First-principles data

At the DD-PBE0 level, C6H14N2 (space group P2_1/c) (biaxially strained by +0.75% in the (001) plane) shows a calculated minimum direct energy gap of 7.914 eV.
According to HSE06+D3(BJ), Sn2H2Cl4 (space group P21/c) has a calculated minimum direct energy gap of 4.474 eV and a directional harmonic mean hole mass ⟨1/mh*⟩⁻¹ of 1.930 m_0.
According to DFT-HSE06, carbon diselenide (CSe2) (space group P4_2/mnm) (pressure: 2 GPa) has a calculated minimum direct energy gap of 2.400 eV.
According to GW (G₀W₀@HSE06), Ge4SeTe3 (space group Pm) (uniaxial strain ∥ [100]: +1.6%) has a calculated minimum direct energy gap of 0.479 eV.
At the DFT-HSE06 level, BaSbO3 (space group C2/m) (+2.25% uniaxial strain along [001], other dimensions held) shows a calculated minimum direct energy gap of 2.687 eV, an E_strain of 5.038 meV per atom and an axial stress under uniaxial loading (tensile positive) of 4.853 GPa. Experimentally, unstrained BaSbO3 (breathing-distorted cubic perovskite, Fm-3m) has a smallest direct gap of 2.54 eV (powder, 300 K, diffuse reflectance spectroscopy).
At the DFT (LDA) level, CH4N2Te (space group Pnma) shows a calculated minimum direct energy gap of 2.665 eV.
According to HLE17, MgHg2Zn3Te6 (space group Pmm2) (pressure: 2 GPa) has a calculated minimum direct energy gap of 1.190 eV.
According to HSE06+D3(BJ), C46H44N6O2 (space group P-1) has a calculated minimum direct energy gap of 1.244 eV.
According to mBJ, C10H12N4O5Se (space group P1) has a calculated minimum direct energy gap of 4.001 eV.
At the MS-PBEl level, Ba2Sr4N3H3 (space group C2/m) (biaxially strained by +1.5% in the (010) plane) shows a calculated minimum direct energy gap of 2.127 eV.
According to DFT-HSE06, BaBF5 (space group Pmn2_1) has a calculated minimum direct energy gap of 10.08 eV and an optical transition energy (median) of 19.16 eV.
According to QSGW, BaLiBi (space group P6_3/mmc) (+1.8% [0001]/[1-100] shear strain) has a calculated minimum direct energy gap of 1.182 eV.